Simulation summary

At the optB88-vdW level, TiPtSe<sub>4</sub> (space group #164) shows a formation enthalpy of -0.8 eV atom⁻¹. At the DFT (PBEsol) level, Fe<sub>2</sub>CuAl<sub>3</sub> (space group #123) (+1.5% strain along the [110] axis, no transverse cell relaxation) (remark: without LO-TO splitting) shows a highest-frequency Γ mode without LO–TO splitting of 375 cm-1. According to DFT-LDA, normal spinel MgAl<sub>2</sub>O<sub>4</sub> (+1% strain applied along the [110] axis) has a volume of 9 A^3/atom. When unstrained MgAl2O4 (Fd-3m) is measured, the volume is 9.87 Å³/atom (diffraction). According to DFT-LDA, Ge<sub>3</sub>S<sub>2</sub>Se<sub>4</sub> (space group #164) has an elastic stiffness coefficient c<sub>33</sub> of 32.62 GPa, an elastic stiffness coefficient c<sub>44</sub> of 10.75 GPa and an isotropic Poisson ratio (VRH) of 0.287.